rhombohedral CaCd$_{2}$Zn$_{2}$Te$_{5}$ [R3m, No. 160], +1.5% uniaxial strain along [0001], other dimensions held by RS-DDH → calculated electronic band gap 1.56 eV
rhombohedral Sr$_{2}$PtCu [R3m, No. 160] by HSE → calculated electronic band gap 0.00 eV
trigonal SrMgAg$_{2}$In$_{2}$ [P$\bar{3}$m1, No. 164], +4.5% shear strain between [1-100] and [0001] by DFT-LDA → calculated electronic band gap 0.00 eV
tetragonal InBN$_{2}$ [I$\bar{4}$2d, No. 122] by DFT-LDA → calculated electronic band gap 2.10 eV
A15 V3Ir [Pm-3n] by HISS → calculated electronic band gap 0.00 eV [experiment: band gap = 0 eV (A15, a metal, no gap)]
tetragonal Y$_{4}$InZn [P4/mmm, No. 123] by HSE → calculated electronic band gap 0.00 eV
rhombohedral Sc$_{2}$SbS [R$\bar{3}$m, No. 166] by r²SCAN → calculated electronic band gap 0.00 eV
tetragonal Zr$_{2}$AuZn [I4/mmm, No. 139] by HSE12 → calculated electronic band gap 0.00 eV
orthorhombic GeTe$_{2}$ [Pbcn, No. 60], +2.25% shear strain between [100] and [001] by vdW-DF3-opt2 → calculated electronic band gap 0.00 eV [experiment: GeTe2 (phase not stated): optical gap = 0.81 eV (film, annealed at 160 °C, partly crystallised, Tauc plot)]
2H-WSe$_{2}$ [P6$_{3}$/mmc, No. 194], +1.2% shear strain between [11-20] and [1-100] by HISS → calculated electronic band gap 1.60 eV [experiment: WSe2 (P63/mmc): band gap = 1.2 eV (n-type)]
SrPbCu2As2 [P-3m1] by HSE12 (remark: doubtful) → calculated electronic band gap 0.25 eV
orthorhombic HfZr$_{2}$Rh$_{6}$Ga$_{3}$ [Immm, No. 71], at 7.5 GPa by optPBE-vdW → calculated electronic band gap 0.00 eV
rhombohedral Pb$_{3}$Sn$_{2}$SeTe$_{4}$ [R$\bar{3}$m, No. 166] by TM → calculated electronic band gap 0.28 eV
Mg2BeHgZn2Te6 [C2], +6.75% shear strain between [100] and [010] by GGA-PBEsol → calculated electronic band gap 1.01 eV
Mg2ZnAl [P63/mmc] by r2SCAN+SOC → calculated electronic band gap 0.00 eV
rhombohedral Sb$_{4}$Se$_{3}$ [R$\bar{3}$m, No. 166], -1% uniaxial strain along [1-100] by optPBE-vdW → calculated electronic band gap 0.00 eV
YGaN2 [P-4m2], -0.5% uniaxial strain along [100] by r²SCAN → calculated electronic band gap 0.81 eV
trigonal ordered Hf$_{1.5}$Zr$_{0.5}$Al [P$\bar{3}$m1, No. 164], on the lattice of Hf3NbAl2 by WC → calculated electronic band gap 0.00 eV
tetragonal Cu$_{2}$ZnSnS$_{4}$ [I$\bar{4}$2m, No. 121], +3% uniaxial strain along [100] by r2SCAN+rVV10 → calculated electronic band gap 0.26 eV
LiZn2GaAl [I-4m2] by vdW-DF-C09 → calculated electronic band gap 0.00 eV
Pb2GeSe2Te [P3m1] by evGW0@r2SCAN → calculated electronic band gap 0.94 eV
trigonal ordered ZnS$_{0.5}$Te$_{0.5}$ [P3m1, No. 156] by HSE → calculated electronic band gap 1.18 eV [experiment: ZnS0.5Te0.5 (alloy): band gap = 2.36 eV]
tetragonal Ta$_{3}$ZrW$_{2}$ [P4/mmm, No. 123] by HSE12 → calculated electronic band gap 0.00 eV
Cu2O [Pn-3m], +1.5% uniaxial strain along [110] by HSE → calculated electronic band gap 2.06 eV [experiment: unstrained Cu2O (Pn-3m): band gap = 2.17 eV (300 K, direct)]
Ga7P2As3Sb2 [R3m] by HSEsol → calculated electronic band gap 0.26 eV
hexagonal HfTe$_{2}$ [P6$_{3}$mc, No. 186], at 6 GPa by r²SCAN → calculated electronic band gap 0.00 eV
cubic YScCuAg [F$\bar{4}$3m, No. 216] by r²SCAN → calculated electronic band gap 0.00 eV
monoclinic Li$_{2}$InYSe$_{4}$ [P2/m, No. 10] by GGA-PBEsol → calculated electronic band gap 0.55 eV
monoclinic CoC$_{2}$N$_{2}$S$_{2}$ [C2/m, No. 12], at 2 GPa by rev-vdW-DF2 → calculated electronic band gap 0.00 eV [experiment: CoC2N2S2 (C2/m) at ambient pressure: band gap = 3.2 eV (powder, diffuse reflectance)]
fluorite-type SrCl$_{2}$ [Fm$\bar{3}$m, No. 225], -2.4% uniaxial strain along [110], other dimensions held by HSE06+D3 → calculated electronic band gap 6.71 eV [experiment: unstrained SrCl2 (Fm-3m): band gap = 7.5 eV (Cl K and L2)]
Ag2CdGeS2Te2 [Fmm2] by BEEF-vdW → calculated electronic band gap 0.00 eV
trigonal ordered Sc$_{0.5}$Ga$_{0.5}$N [P3m1, No. 156], -4.5% uniaxial strain along [1-100], other dimensions held by GGA-PBEsol → calculated electronic band gap 2.40 eV